Simulation summary

crystal	symmetry	system	theory	remark	result	experimental value
indium aluminum nitride (InAlN2)	#156	-	r2SCAN+D3(BJ)	-	mean electron mass 0.18 m_e	-
intermetallic RuAg2	#225	-	PBE	-	net moment 0.63 μB/atom	-
GeSi2O6	C2	+0.5% biaxial strain in the (001) plane	WC	-	calculated band gap 4.54 eV	-
NaBiZr2O6	P4mm	-	r²SCAN	-	energy of formation -2.81 eV/atom	-
yttrium aluminum oxide (YAlO3)	#74	+1.5% [001] uniaxial strain, lateral dimensions fixed	HSE06@PBE	-	calculated smallest direct gap 6.188 eV	-
Ga5AlP4As2	Cm	-	PBE	-	hole mass (harmonic mean over directions) 0.195 m_e	-
IrOS	#65	-	vdW-DF-C09	-	volume 13.6 Å³/atom	-
H2CdGeO4	#6	+1% biaxial strain parallel to (001)	PBEsol	-	mean electron mass 0.25 m_e	-
SnSi2O6	#15	-	rigid-ion Morse (force field)	-	volume 12.2 Å³/atom	-
C	-	nanosheet, uniaxially strained in-plane by -1%, normal to a shortest lattice vector	PBEsol	doubtful: the k-mesh, or the interpolation on it, may be too coarse	mean distance to the nearest neighbour 1.408 Å; shortest distance from C to its first shell of neighbours 1.408 Å; longest distance from C to its first shell of neighbours 1.419 Å; transverse strain in the plane 0.259 %	-
hafnium iron silicide (HfFeSi)	#62	-	PBE	-	lattice constant a 6.351 Å; lattice constant b 3.981 Å; lattice constant c 6.901 Å	a = 6.325 Å (Guinier powder X-ray diffraction, on the paper's own axes)
sulvanite Cu3NbS4	#215	uniaxial strain ε = -1% along [001]	HSEsol	-	calculated smallest direct gap 3.137 eV	-
magnesium aluminum zirconium oxide (MgAl2ZrO6)	#44	-	rigid-ion Morse (force field)	-	volume 9.6 Å³/atom	-
intermetallic PdAuSn2	#164	uniaxial strain ε = +1.5% along [0001]	WC	-	calculated band gap 0.00 eV	-
lead indium oxide (PbIn2O4)	#40	-	MACE-MPA-0 (machine-learned potential)	-	bulk modulus 33 GPa	-
zinc-blende MgSe	-	-	r2SCAN+D3(BJ)	-	volume 25.9 Å³/atom	-